| Crystal | Symmetry | Case | experiment | Functional | Remark | Result |
|---|---|---|---|---|---|---|
| In3La(111) | #221 | 5.5 Å slab | - | SevenNet-0 (machine-learned potential) | - | γ_surf 0.53 J/m2 |
| MoWS2Se2 | #6 | two-dimensional (2D) nanosheet, number of layers: 3 | - | PBE+D3(BJ) | - | electron affinity χ 4.09 eV |
| Al2In2As3Sb | #25 | - | - | r²SCAN | - | volume 27.0 Å³ per atom |
| Ge2STe | #6 | neutral Te vacancy, 32 atoms per supercell, pure elements as reference | - | GGA-PBEsol | doubtful | defect formation energy 1.52 eV |
| Al6P2AsSb3 | Pmm2 | neutral Al vacancy (site 6 of 6), 48-atom cell | - | GGA-PBEsol | - | mean outward relaxation of the nearest neighbours around the defect -0.265 Å; maximum host-atom displacement 0.476 Å |
| BiInSe3 | P21/m | sheet, 1 layer | - | PBEsol+D3 | doubtful: it includes the strain energy of another functional's geometry | ΔEf -0.37 eV/atom |
| AlPO4 | I-4 | (100) surface, 7.6 Å film | - | GGA-PBEsol | - | electron affinity χ 4.68 eV |
| CuO | P42/mmc | (101) surface, 10.3 Å film | CuO (C2/c): work function 5.34 eV (photoemission) | GGA-PBEsol | - | workfunction 5.65 eV |
| HfSSe | #12 | two-dimensional (2D) nanosheet, number of layers: 3 | - | HSE06@PBE | - | computed minimum vertical band gap 1.666 eV |
| InNb2C MAX phase | - | neutral antisite C on the In sublattice, 32-atom simulation cell | - | GGA-PBE | - | mean outward relaxation of the nearest neighbours around the defect -0.025 Å; maximum host-atom displacement 0.103 Å |
| Ta2O5 | - | (010)-cut slab, film thickness ~13 Å | - | GGA-PBEsol | - | cell parameter a 3.845 Å; unit-cell edge length b 3.867 Å; mean distance to the closest neighbouring atom 1.929 Å; geometric thickness (center to center of the outermost atoms) 11.01 Å |
| MgGeN2 | #156 | with -2.25% equibiaxial strain parallel to (0001) in the ordered crystal's frame | MgGeN2 (Pna21): band gap 4.28 eV (film, optical transmittance) | GGA-PBEsol | - | computed largest Eg near the Fermi energy 0.388 eV; computed energy gap between occupied and unoccupied states 0.388 eV |